DFT results

At the PBE+D3(BJ) level, WMo3Te8 [Pm, No. 6] (+3% biaxial strain in the (001) plane) shows a density of states within about 0.4 eV of the Fermi level of 0.384 states/eV per atom, an energy relative to the unstrained cell of 20.55 meV/atom and a mean in-plane stress, positive in tension of 4.531 GPa.
At the DFT (r2SCAN) level, ThFe4Al8 [I4/mmm] shows a density of states within about 0.4 eV of the Fermi level of 0.514 states/eV per atom, a spin polarisation near the Fermi level of -36.41 % and a largest spin moment on one atom of 2.014 μB. As measured, it has an ordered moment of 1 μB (powder, for Fe, 1.5 K, neutron diffraction).
According to DFT (PBE), ReMoN2O2 [Pc, No. 7] (at 2 GPa) has a density of states within about 0.4 eV of the Fermi level of 0.320 states/eV per atom.
According to DFT (PBEsol), Au2In6Bi [P-3m1, No. 164] has a density of states within about 0.4 eV of the Fermi level of 0.386 states/eV per atom.
According to DFT (PBE), NiIr [R-3m, No. 166] (remark: doubtful: the average over energy may be far from the value at the Fermi level itself, and can even change the other way) has a density of states within about 0.4 eV of the Fermi level of 1.604 states/eV per atom.
According to DFT (PBEsol), Li3Fe3PdO8 [R-3m] (-1.6% biaxial strain in the (0001) plane) has a density of states within about 0.4 eV of the Fermi level of 0.437 states/eV per atom, a spin polarisation near the Fermi level of 3.23 %, a largest spin moment on one atom of 3.700 μB, an energy relative to the unstrained cell of 4.810 meV/atom and a mean in-plane stress, positive in tension of -4.592 GPa.
According to DFT (LDA), Ni7Al2Pb2 [P-6m2, No. 187] has a density of states within about 0.4 eV of the Fermi level of 0.598 states/eV per atom.
According to DFT (LDA), Ga3Al3N4As2 [Pmm2] (+1% uniaxial strain along [010]) has a density of states within about 0.4 eV of the Fermi level of 0.116 states/eV per atom.
According to DFT (PBEsol), MoWAl2N4 [P3m1, No. 156] (-1.5% uniaxial strain along [0001]) has a density of states within about 0.4 eV of the Fermi level of 0.590 states/eV per atom, an energy relative to the unstrained cell of 3.591 meV/atom and a uniaxial stress, positive in tension of -6.355 GPa.
According to DFT (r2SCAN), Ru2IrCo [P3m1] (+2% biaxial strain in the (0001) plane, other dimensions held) has a density of states within about 0.4 eV of the Fermi level of 0.959 states/eV per atom, a spin polarisation near the Fermi level of -15.53 % and a largest spin moment on one atom of 2.141 μB.
According to DFT (r2SCAN), PtSSe [C2, No. 5] has a density of states within about 0.4 eV of the Fermi level of 0.144 states/eV per atom.
At the rev-vdW-DF2 level, CdGe2ZnS4 [P4mm] (at 3 GPa) shows a density of states within about 0.4 eV of the Fermi level of 0.275 states/eV per atom.
According to DFT (PBE), WNiSi [Amm2, No. 38] (+1.5% shear strain between [010] and [100]) has a density of states within about 0.4 eV of the Fermi level of 0.610 states/eV per atom, an energy relative to the unstrained cell of 1.012 meV/atom and a shear stress of 1.714 GPa.
According to DFT (PBEsol), Ni4B3 [Pnma] has a density of states within about 0.4 eV of the Fermi level of 0.336 states/eV per atom.
According to DFT (PBEsol), CuGe2N3 [Cmc21] (-2.4% biaxial strain in the (001) plane) has a density of states within about 0.4 eV of the Fermi level of 0.035 states/eV per atom.
At the DFT (PBE) level, NbZrSi2O8 [I-4m2] (+2.4% uniaxial strain along [001]) shows a density of states within about 0.4 eV of the Fermi level of 0.264 states/eV per atom.
At the DFT (PBE) level, WMoN2 [P-3m1, No. 164] (remark: doubtful: the cells may differ in a second way, such as a distortion that only some of them made, so their differences needn't come from the stated change) shows a density of states within about 0.4 eV of the Fermi level of 0.463 states/eV per atom and an energy relative to the Cm order of 12.37 meV/atom.
According to DFT (PBE), FePt [R-3m, No. 166] (no spin) has a density of states within about 0.4 eV of the Fermi level of 1.869 states/eV per atom.
At the DFT (PBE) level, Mo5Ge3 [I4/mcm, No. 140] (-0.8% biaxial strain in the (001) plane) shows a density of states within about 0.4 eV of the Fermi level of 0.687 states/eV per atom, an energy relative to the unstrained cell of 2.584 meV/atom and a mean in-plane stress, positive in tension of -3.554 GPa.
At the DFT (PBEsol) level, Mo4AlSe8 [F-43m, No. 216] (remark: doubtful: the average over energy may be far from the value at the Fermi level itself, and can even change the other way) shows a density of states within about 0.4 eV of the Fermi level of 0.377 states/eV per atom and a spin polarisation near the Fermi level of -20.07 %.
According to DFT (PBEsol), NbZr3O8 [R-3m, No. 166] (remark: doubtful) has a density of states within about 0.4 eV of the Fermi level of 0.320 states/eV per atom.
According to SCAN, Fe [I4/mmm] (+2.25% shear strain between [100] and [001]) has a density of states within about 0.4 eV of the Fermi level of 1.060 states/eV per atom and a largest spin moment on one atom of 2.182 μB. In experiments on unstrained Fe (γ (fcc), Fm-3m), the ordered moment is 0.7 μB (for Fe, approximate, metastable γ-Fe at low temperature).
According to rev-vdW-DF2, ZrCSi2Te8 [P3m1] has a density of states within about 0.4 eV of the Fermi level of 0.658 states/eV per atom.
According to DFT (PBEsol), Hf2VN3 [P2/m] has a density of states within about 0.4 eV of the Fermi level of 0.432 states/eV per atom, a spin polarisation near the Fermi level of 18.30 % and a largest spin moment on one atom of 1.215 μB.